Experiment gives AgBr (Fm-3m) at ambient pressure a volume of 24.04 Å³/atom (diffraction). With LAK, we obtain for bromargyrite (silver monobromide) (at 3 gigapascals) a V/N of 24.6 Å^3/atom.
Measurements on Ta5Si3 (I4/mcm) find a volume of 15.44 Å³/atom (diffraction). Calculations on γ-pentatantalum trisilicide with DFT-r2SCAN yield a V/N of 16.0 Å^3/atom.
With DFT-PBE, we obtain for AlGa2NAs2 (P3m1) a lattice parameter along the a axis of 3.804 Å, a c lattice constant of 9.300 Å, a volumetric mass density of 4.705 g cm⁻³, a ⟨d_NN⟩ of 2.207 Å, a minimum first-shell distance around As of 2.399 Å and a largest As–ligand distance in the first coordination shell of 2.477 Å.
Measurements on LiNbO3 (R3c) find a volume of 10.62 Å³/atom (293 K, diffraction). With DFT-PBE, we obtain for trigonal lithium metaniobate (initial space group R3c) a V/N of 10.9 Å^3/atom.
Calculations on WMoO6 (Amm2) with HSE06@PBE yield a calculated minimum direct band gap of 3.026 eV.
Calculations on AuSbPI (Pmc2_1) with PBE+D3(BJ) yield a lattice parameter along the a axis of 4.136 Å, a b lattice parameter of 5.153 Å, a c lattice constant of 9.139 Å, a volumetric mass density of 8.125 g cm⁻³, a ⟨d_NN⟩ of 2.661 Å and a minimum first-shell distance around Au of 2.493 Å.
Calculations on CuPdCo (P-3m1) ((0001) plane strained biaxially by -1.5%) with DFT-PBE yield a magnetic moment of 0.61 μB/atom.
With PBE+D3(BJ), we obtain for ZnCs2SeSO6 (R-3m) (R-3m atomic arrangement with 0% mixed pairs) a V/N of 17.6 Å^3/atom.
With PBE+D3(BJ), we obtain for WMoTe4 (P-6m2) (remark: doubtful) a static dielectric constant of 18.6.
As measured, OsSi (P213) has a band gap of 0.34 eV (cubic). With DFT-r2SCAN, we obtain for FeSi-type osmium monosilicide a calculated electronic band gap of 0.63 eV.
Calculations on MoSnS4 (P-6m2) with PBE+D3(BJ) yield a V/N of 19.4 Å^3/atom.
Calculations on Cd2SSe (P-4m2) ((001) plane strained biaxially by +3%) with Stillinger-Weber (force field) yield a V/N of 27.2 Å^3/atom.
Experiment gives Ge (Fd-3m) a volume of 22.64 Å³/atom (298 K, diffraction). With DFT (LDA), we obtain for R8 germanium (R-3) a V/N of 19.8 Å^3/atom.
Calculations on Al4CuRu (P2_1/m) (ε_[001] = +1.5%, uniaxial) with PET-MAD-S 1.6 (machine-learned potential) yield a V/N of 16.2 Å^3/atom.
Calculations on Ba2BiTaO6 (R-3) (+2% biaxial strain in the (0001) plane, other dimensions held) with DFT-PBEsol yield a CBM effective mass of 0.49 m0.
With DFT-r2SCAN, we obtain for Mn2BiI (P3m1) a maximum local spin moment of 4.256 μB.
As measured, unstrained BaTiO3 (P4mm) has a smallest direct gap of 3.05 eV (298 K, optical absorption). Calculations on orthorhombic perovskite barium metatitanate ((001) plane strained biaxially by +2.4%) with GW (G0W0@PBE) yield a calculated minimum direct band gap of 4.125 eV.
Calculations on NiCo2RuSi8 (P2/m) with DFT-PBE yield a V/N of 13.5 Å^3/atom.
With vdW-DF-C09, we obtain for InScY2N4 (R3m) ((0001) plane strained biaxially by -1.5%) a CBM effective mass of 0.34 m0.
Calculations on RbBiO2 (R-3m) with DFT-r2SCAN (remark: doubtful) yield a hole effective mass (harmonic mean over directions) of 1.861 m0.
With rev-vdW-DF2, we obtain for Bi3SbTe6 (Pm) (ε_[100] = +2.4%, uniaxial) an E_strain of 2.778 meV/atom and an axial stress under uniaxial loading (tensile positive) of 1.081 GPa.
With DFT-PBE, we obtain for Ni3Co3RuFe (P-4m2) (ε_[100] = +1%, uniaxial) a V/N of 11.5 Å^3/atom.
With r2SCAN+rVV10, we obtain for ZrHfAl4C5 (R3m) ((0001) plane strained biaxially by -3%) a calculated electronic band gap of 0.00 eV.
Calculations on PtNiCu3 (R3m) (+3% biaxial strain in the (0001) plane) with PET-OMat-S (machine-learned potential) yield an E_strain of 20.76 meV/atom and an average of the two in-plane principal stresses (tension taken as positive) of 8.087 GPa.